Pt2RhCu3 (space group P4/mmm, #123) | MACE-MPA-0 (machine-learned potential) (remark: without LO-TO splitting) | highest-frequency Γ mode without LO–TO splitting 206 cm^-1
RuAsSe (space group P2_1/c, #14), on the lattice of FeAsSe | r²SCAN+rVV10+SOC | calculated energy band gap 0.84 eV
Sr2PdCu (space group R3m, #160), -2% biaxial strain in the (11-20) plane | r²SCAN (remark: without LO-TO splitting) | highest-frequency Γ mode without LO–TO splitting 199 cm^-1
Pb4MgS3Se2 (space group I4mm) | TASK | CBM effective mass 0.43 m_0
Li2ZnSiSe4 (space group I-4) | PET-MAD-S 1.6 (machine-learned potential) | formation energy per atom -1.00 eV/atom
InGa2P3 (space group C222, #21) | MN12-SX | calculated lowest direct bandgap 1.776 eV
Nb4VN5 (space group Amm2, #38) | HISS | calculated energy band gap 0.00 eV
NiRu2 (space group P-3m1, #164) | r²SCAN+rVV10 | basal-plane resistivity scaling figure of merit (ρ0λ) 3.905 10⁻¹⁶ Ω m² | product of resistivity and electron mean free path along the c direction 5.537 10⁻¹⁶ Ω m²
K2AgSb (space group Cmcm) | r²SCAN | V/N 34.2 Å^3/atom [experiment: K2AgSb (C2221): volume 33.97 Å³/atom (diffraction)]
CaLaIrCu (space group Amm2, #38) | HSE06 | formation energy per atom -0.43 eV/atom
Ge2BiSbSe6 (space group R3, #146) | HSE06+D3(BJ) | hole effective mass (harmonic mean over directions) 0.259 m_0 | alloy formation enthalpy from the R-3 parent compounds GeBiSe3 and GeSbSe3 0.052 meV atom⁻¹
AlInGa4P2Sb4 (space group Cm) | r²SCAN+SOC (remark: doubtful: it includes the strain energy of another functional's geometry) | formation energy per atom -0.23 eV/atom
MnNi2CuN (space group P4/mmm, #123) | MACE-MPA-0 (machine-learned potential) (remark: not the ground state) | stiffness matrix element C44 75.69 GPa | Poisson's ratio (Voigt–Reuss–Hill average) 0.295 | longitudinal sound speed in the polycrystalline material 6.101 km s⁻¹ | aggregate shear-wave velocity VS 3.288 km s⁻¹ | Debye characteristic temperature from elastic data 492.9 K
Cu2CdSnSe3S (space group Cm, #8) | r²SCAN+D3(BJ)+SOC | formation energy per atom -0.46 eV/atom
Fe3Al2Pb (space group P-6m2, #187) | r²SCAN | total magnetic moment per atom 1.01 μ_B/atom
Mg2Zn3S2Te3 (space group R3m, #160) | r²SCAN | hole effective mass (harmonic mean over directions) 0.331 m_0
Si2GeSn (space group R3m), at 2 GPa | WC | V/N 23.3 Å^3/atom
Rh3Zn2Sb (space group P-3m1, #164), +3% uniaxial strain along [11-20], other dimensions held | r²SCAN | electronic density of states near the Fermi level (within about 0.2 eV) 0.542 states/eV per atom | E_strain 10.68 meV atom⁻¹ | axial stress under uniaxial loading (tensile positive) 7.475 GPa
Au2B (space group P6_3/mmc, #194) | PET-OMat-S (machine-learned potential) | formation energy per atom 0.47 eV/atom
Ta2NbIr (space group Fm-3m) | r²SCAN | lattice parameter a 6.437 angstrom | mass density 16.12 g/cm³ | ⟨dNN⟩ 2.787 angstrom
GeSi5 (space group I-4m2), at 3 GPa | GLLB-SC | calculated energy band gap 0.90 eV
magnesium germanium nitride (space group R-3m, #166), +3% biaxial strain in the (10-10) plane, other dimensions held | N12 | E_strain 23.39 meV atom⁻¹ | mean in-plane normal stress in the tension-positive convention 12.95 GPa
V2PdN (space group P6_3/mmc, #194) | r²SCAN | formation energy per atom -0.81 eV/atom
LuAuSSe (space group R-3m, #166), on the lattice of LuAgSSe | PBEsol (remark: doubtful) | mean electronic dielectric constant ε∞ 11.98 | directionally averaged long-wavelength refractive index 3.462